Formula  Space group  Case  Functional  Remark  Result  expt.
w-BN  P63mc  (10-10) surface, 6.6 Å film  HSE06  -  computed band gap 5.5 eV  bulk BN (hexagonal, P63/mmc): band gap 6.4 eV (approximate)
BiVC2  P3m1, no. 156  isolated sheet, layer number N = 1  PBE+D3(BJ)  -  enthalpy of formation 0.9 eV per atom  -
LiAg3  I4/mmm  (100) surface, 6.0 Å film  PET-OMAD-S (machine-learned potential)  -  specific surface energy 1.0 J/m^2  -
CoNiGeSi  Pmc21  (010) surface, 17.5 Å film  PBEsol  -  specific surface energy 2.2 J/m^2  -
InB2N3  R-3c  -  HSE06@PBE  -  computed minimum direct band gap 3.295 eV  -
(001) SnGeO4 surface  I41/a, no. 88  film 10.7 angstroms in thickness  r2SCAN  -  average nearest-neighbor distance ⟨dNN⟩ 1.855 angstrom; slab thickness between the outermost nuclei 10.02 angstrom; shortest interatomic distance 1.784 angstrom  -
SrHfNb2O8  Cm, no. 8  -  SevenNet-0+D3(BJ) (machine-learned potential)  -  ω_max(Γ) of the simulation cell 882.7 1/cm  -
MgZnSe2  R3m, no. 160  -  r2SCAN  -  effective mass of electrons 0.16 m_e  -
ZrSe2  P21/c  (100) surface, 19.2 Å film  LDA  -  EA 5.5 eV  ZrSe2 (P-3m1): electron affinity 5.02 eV ((001) face, photoemission threshold minus known band gap)
SrCu2Sb2  Cmme, no. 67  Si substitutional on Sb (5-fold site), substitution level 1/12  r2SCAN  -  density of electronic states g(E) within roughly 0.4 eV on either side of the Fermi level 0.288 states/eV per atom  -
Sc3AlIn2N6  P31m, no. 157  neutral interstitial N, relative to the pure elements, supercell of 36 atoms  PET-OMat-S (machine-learned potential)  -  E_f 3.1 eV  -
Hf2CN  P2/m, no. 10  -  r2SCAN  -  density of electronic states g(E) within roughly 0.4 eV on either side of the Fermi level 0.216 states/eV per atom  -
PtSTe  P-3m1, no. 164  Sb substitutional on Te, substitution level 1/8  RPBE  doubtful: it includes the strain energy of another functional's geometry  substitution energy 0.1 eV  -
Nb2WCrN2  P4mm, no. 99  neutral Nb-on-W antisite defect, relative to the pure elements, supercell of 24 atoms  PBE  -  E_f -0.2 eV  -
ZrTi2Ga4  I4/mmm, no. 139  neutral Ti monovacancy, relative to the pure elements, supercell of 28 atoms  PBEsol  -  E_f 2.3 eV  -
(11-20) CsRbF2 surface  R-3m, no. 166  film 8.4 angstroms in thickness  HSE06@PBE  -  computed minimum direct band gap 6.200 eV  -
(11-20) GaAlP2 surface  P3m1, no. 156  film 5.8 angstroms in thickness  PBE  -  specific surface energy 0.8 J/m^2  -
hexagonal ZnSe  -  Al substitutional on Zn, doped with 16.7% aluminum and biaxially strained by +2% in the (0001) plane  PBE  -  unit-cell parameter a 4.131 angstrom; cell length c 6.660 angstrom; mean dopant–neighbour distance over the 4 closest atoms 2.469 angstrom; relative change in volume per atom 1.526 %  -
(10-10) wurtzite AlN surface  P63mc, no. 186  film 16.2 angstroms in thickness  r2SCAN  doubtful: it includes the strain energy of another functional's geometry  specific surface energy 2.4 J/m^2  -
(110) B2 CoAl surface  Pm-3m, no. 221  film 16.2 angstroms in thickness  WC  -  density of electronic states g(E) within roughly 0.2 eV on either side of the Fermi level 0.491 states/eV per atom  -
GaAlAs2  -  (11-20)-oriented film, ~10 Å slab cut parallel to {110} of the cubic parent structure, with Sb occupying the outermost As sites  PBE0@PBE  -  computed minimum direct band gap 1.847 eV  -
(101) TlGaTe2 surface  I4/mcm, no. 140  film 5.3 angstroms in thickness  PBE  doubtful: it includes the strain energy of another functional's geometry  specific surface energy 0.1 J/m^2  -
In2Ga4Se3S3  Cm, no. 8  -  PBE+D3(BJ)  -  hole effective mass (harmonic mean over directions) 0.265 m_e  -
ScInGa2Al4O12  P1, no. 1  -  MACE-MPA-0 (machine-learned potential)  -  vt (polycrystal) 4.042 km s⁻¹; Debye temperature from elastic constants 602.0 K  -
(001) Mg2ZnO3 surface  Immm, no. 71  film 18.2 angstroms in thickness  PBE  -  specific surface energy 2.0 J/m^2  -
(110) CsCl-type LiAg surface  -  film 8.9 angstroms in thickness  PW91  -  E_vac − EF 3.4 eV  -
Ga5AlAs6  Cm  (010) surface, 18.3 Å film  PBE  doubtful: the reference from which the result counts may be unsound  specific surface energy 0.6 J/m^2  -
YSc2In3N6  Cm  neutral In vacancy (site 2 of 3), 24-atom cell  PBEsol  -  largest on-site spin moment 0.142 Bohr magnetons  -
In2CS  P3m1, no. 156  neutral In monovacancy (4-fold site), relative to the pure elements, supercell of 36 atoms  MACE-MPA-0 (machine-learned potential)  -  E_f 1.3 eV  -
PdAu  -  (110)-oriented film, ~10 Å slab cut parallel to {100} of the cubic parent structure, with Ag occupying the outermost Au sites  PBEsol  -  average nearest-neighbor distance ⟨dNN⟩ 2.769 angstrom; height difference Δz between the highest and lowest atoms 7.998 angstrom; first-neighbor distance from a substitutional site to the film's host atoms 2.811 angstrom  -
In5Ga3O12  P1  -  PBE  -  cell volume per atom 12 Å3/atom  -
Al4SiO8  C2/m, no. 12  -  SevenNet-0 (machine-learned potential)  without LO-TO splitting  ω_max(Γ) 890 1/cm  -